{"compound": "Na2MgNb4O8", "space_group": "P2/c", "method": "HSE", "atomic volume [Å3/atom]": 10.9}
{"compound": "BaSiF6", "space_group": "R-3m", "method": "r²SCAN", "atomic volume [Å3/atom]": 13.1, "experiment": "volume = 13.08 Å³/atom (diffraction)"}
{"compound": "MnCu3", "space_group": "Pm-3m", "method": "r²SCAN", "atomic volume [Å3/atom]": 12.4}
{"compound": "V7Fe17Ga4Al4", "space_group": "P4/mmm", "method": "r²SCAN", "atomic volume [Å3/atom]": 11.6}
{"compound": "CrRu(BO3)2", "space_group": "R-3", "method": "r2SCAN+U", "atomic volume [Å3/atom]": 8.9}
{"compound": "ScSbO4", "space_group": "Pnc2", "method": "r²SCAN", "atomic volume [Å3/atom]": 11.6}
{"compound": "Tl6Ti2O7", "space_group": "C2/m", "method": "r2SCAN+rVV10", "atomic volume [Å3/atom]": 20.0}
{"compound": "K5CaNi6O12", "space_group": "P1", "method": "r2SCAN+U", "atomic volume [Å3/atom]": 14.5}
{"compound": "LiTiIrSi", "space_group": "F-43m", "method": "r²SCAN", "atomic volume [Å3/atom]": 13.2}
{"compound": "TiTeSe2O8", "space_group": "C2/c", "method": "r2SCAN+rVV10", "atomic volume [Å3/atom]": 14.0}
{"compound": "GaSiTe", "space_group": "R-3m", "method": "r2SCAN+rVV10", "atomic volume [Å3/atom]": 26.6}
{"compound": "Sc5Tc3B4", "space_group": "Pmmm", "method": "r²SCAN", "atomic volume [Å3/atom]": 13.7}
{"compound": "LiInSeS", "space_group": "R3m", "method": "r2SCAN+rVV10", "atomic volume [Å3/atom]": 19.9}
{"compound": "Fe3Ru3Al4Si6", "space_group": "P-4n2", "method": "r²SCAN", "atomic volume [Å3/atom]": 12.8}
{"compound": "NbVO5", "space_group": "Pnma", "method": "r2SCAN+U", "atomic volume [Å3/atom]": 14.8}
{"compound": "NaGaGe3", "space_group": "Pnma", "method": "rev-vdW-DF2", "atomic volume [Å3/atom]": 21.7}
{"compound": "MnOsAl4", "space_group": "P4/mmm", "method": "r²SCAN", "atomic volume [Å3/atom]": 13.9}
{"compound": "Li2CrO3", "space_group": "C2/m", "method": "r2SCAN+U", "atomic volume [Å3/atom]": 8.4}
{"compound": "Rb4Re2O9", "space_group": "P1", "method": "r²SCAN", "atomic volume [Å3/atom]": 20.3}
{"compound": "ordered SnAs0.5P0.5", "space_group": "R3m", "method": "HSE", "atomic volume [Å3/atom]": 29.6}
{"compound": "K4MgP14", "space_group": "P1", "system": "ISPIN = 1", "method": "r²SCAN", "atomic volume [Å3/atom]": 27.6}
{"compound": "Cu3Ga", "space_group": "Pm-3m", "method": "r²SCAN", "atomic volume [Å3/atom]": 12.1}
{"compound": "In3Se4", "space_group": "Fd-3m", "method": "r²SCAN", "atomic volume [Å3/atom]": 27.7}
{"compound": "ordered Mg0.5Zn0.5S", "space_group": "P-4m2", "method": "HSE", "atomic volume [Å3/atom]": 21.4}
{"compound": "NaBi2CuTe4", "space_group": "R3m", "method": "r2SCANh", "atomic volume [Å3/atom]": 31.3}
{"compound": "Cu3CdO4", "space_group": "Pm-3n", "method": "r2SCAN+U", "atomic volume [Å3/atom]": 10.7}
{"compound": "Mg3H4O", "space_group": "R-3m", "method": "r2SCAN+rVV10", "atomic volume [Å3/atom]": 10.8}
{"compound": "ordered KIn0.5Ga0.5Sn2", "space_group": "I-42d", "method": "r²SCAN", "atomic volume [Å3/atom]": 30.7}
{"compound": "Hf4Ni3CuSn4", "space_group": "P-43m", "method": "r²SCAN", "atomic volume [Å3/atom]": 18.8}
{"compound": "CoNiBe2", "space_group": "Fm-3m", "method": "r2SCAN+rVV10", "atomic volume [Å3/atom]": 8.5}
{"compound": "Cs2PbGe", "space_group": "I-4c2", "method": "r²SCAN", "atomic volume [Å3/atom]": 44.3}
{"compound": "Pd5GaSe", "space_group": "P4/mmm", "method": "r²SCAN", "atomic volume [Å3/atom]": 15.8}